Simulation summary

crystal & symmetry & case & functional & remark & result & lab value \\
\hline
FeNbO4 & Cmmm & - & MACE-MPA-0 (machine-learned potential) & not the ground state & lowest optical phonon at the zone centre (negative if imaginary) -105.0 cm⁻¹ & - \\
CsGeSbI6 & P312 & at 3 GPa & HSE & - & change in volume -19.31 % & - \\
BeMg3N2O & P4/mmm & - & GGA-PBEsol & - & static dielectric constant 12 & - \\
L10 NiFe & P4/mmm & -3% uniaxial strain along [100] & TPSS & - & density of states within about 0.2 eV of the Fermi level 0.611 states/eV per atom; mean Fermi velocity 4.723 10⁵ m/s; spin polarisation near the Fermi level -32.04 %; largest spin moment on one atom 2.571 μB; uniaxial stress, positive in tension -10.52 GPa & unstrained NiFe (alloy, Fm-3m): ordered moment = 2.6 μB (for Fe, neutron diffuse scattering) \\
W2RuPt & P4/mmm & - & GGA-PBEsol & - & bulk modulus 333 GPa & - \\
AlGa2N3 & I-4m2 & - & r²SCAN & - & computed smallest direct gap 2.903 eV & AlGa2N3 (alloy, P63mc): band gap = 4.09 eV (film, photoluminescence peak) \\
Ta4WRu3 & I4/mmm & - & r²SCAN & - & lattice constant a 4.491 Å; lattice constant c 12.66 Å; density 15.75 g/cm³; mean distance to the nearest neighbour 2.727 Å & - \\
Ag3In2Ni & Pm & - & SevenNet-0 (machine-learned potential) & - & highest zone-centre vibration of the computed cell 175.8 cm⁻¹ & - \\
SrGaPO & P3m1 & on the lattice of BaGaPO & B1WC & - & computed band gap 2.3 eV & - \\
AsCaMoO6 & P312 & in the unit cell of BaMoAsO6 & PBEsol+U & - & computed band gap 0.0 eV & - \\
Mg3O8Sb2 & R-3m & - & r2SCAN+rVV10 & - & formation energy -2.1 eV per atom & - \\
AgF6Mn & R-3 & in the unit cell of ReAgF6 & GGA-PBEsol & - & computed band gap 0.0 eV & - \\
GaN3Sc2 & I4/mmm & (001) plane strained biaxially by -1% & GGA-PBEsol & - & energy relative to the unstrained cell 2.713 meV/atom; mean in-plane stress, positive in tension -4.177 GPa & - \\
WC-type NW & - & - & HSE & - & density of states within about 0.2 eV of the Fermi level 0.416 states/eV per atom; mean Fermi velocity 8.677 10⁵ m/s & - \\
La2ScSn2 & Immm & - & HSE & without LO-TO splitting & highest zone-center phonon frequency 239 cm⁻¹ & - \\
C5V2W3 & Amm2 & - & MACE-MPA-0 (machine-learned potential) & - & bulk modulus 408 GPa & - \\
RuSeF & P3m1 & - & rVV10 & - & elastic constant C12 41.58 GPa; elastic constant C13 35.18 GPa; elastic constant C33 61.81 GPa; elastic constant C44 18.86 GPa; largest spin moment on one atom 0.918 μB; Poisson's ratio (Hill average) 0.324 & - \\
Ba4LaN4Nd3 & I4mm & - & GGA-PBEsol & - & density of states within about 0.4 eV of the Fermi level 1.848 states/eV per atom; spin polarisation near the Fermi level 70.14 %; largest spin moment on one atom 2.886 μB & - \\
AgSeTl & Pnma & (010) plane strained biaxially by -0.8% & r²SCAN & - & lowest optical phonon at the zone centre (negative if imaginary) 22.44 cm⁻¹ & - \\
YIrGa5 & P4/mmm & - & DFT-LDA & - & formation energy -0.6 eV per atom & - \\
YCo2BSi & I4mm & - & SevenNet-l3i5 (machine-learned potential) & without LO-TO splitting & highest zone-center phonon frequency 439 cm⁻¹ & - \\
Hf2Co4AgAu & I4/mmm & - & PET-OMat-S (machine-learned potential) & - & shear modulus (Hill average) 86.93 GPa; Young's modulus (Hill average) 222.0 GPa; highest zone-centre vibration of the computed cell 234.8 cm⁻¹; energy of mixing from HfCo2Au and HfCo2Ag in the P4/mmm structure -3.029 meV/atom; Poisson's ratio (Hill average) 0.277; longitudinal speed of sound in a polycrystal 4.662 km/s & - \\
S3Sc2 & C2/m & -2.25% uniaxial deformation along [010], cell otherwise fixed & WC & - & energy relative to the unstrained cell 5.084 meV/atom; uniaxial stress, positive in tension -3.245 GPa & - \\
AlB2-type B2Mg & - & +1.5% [1-100]/[11-20] shear strain & HSE & without LO-TO splitting & highest zone-center phonon frequency 734 cm⁻¹ & - \\
CdPb2Se4Sn & R3m & uniaxially strained by +1.6% along [0001] & GGA-PBEsol & - & volume 26 Å³ per atom & - \\
AlGa2In3Sb6 & P3m1 & - & r²SCAN & - & lowest optical phonon at the zone centre (negative if imaginary) 25.47 cm⁻¹; mean lattice thermal conductivity at 300 K 10.51 W/(m K); lattice thermal conductivity across the c axis at 300 K 12.18 W/(m K); mean lattice thermal conductivity at 300 K with a single isotope of each element 10.62 W/(m K) & - \\
Pt2S3Se3Ta & P3m1 & - & optB86b-vdW & doubtful: it includes the strain energy of another functional's geometry & formation energy -0.6 eV per atom & - \\
AuIRb2 & Fm-3m & - & r²SCAN & - & lowest optical phonon at the zone centre (negative if imaginary) 42.38 cm⁻¹ & - \\
Sc3RuAg2 & P4/mmm & +1% uniaxial strain along [001] & HSEsol & - & computed band gap 0.0 eV & - \\
CuS3SrY & Cmcm & - & GGA-PBEsol & - & formation energy -1.8 eV per atom & - \\
Nb5Ru & Cmmm & - & DFT-LDA & doubtful: it includes the strain energy of another functional's geometry & formation energy -0.1 eV per atom & - \\
CdI2-type Te2V & - & - & DFT-LDA & - & density of states within about 0.2 eV of the Fermi level 0.850 states/eV per atom; mean Fermi velocity 2.392 10⁵ m/s; spin polarisation near the Fermi level 17.17 %; largest spin moment on one atom 0.792 μB & - \\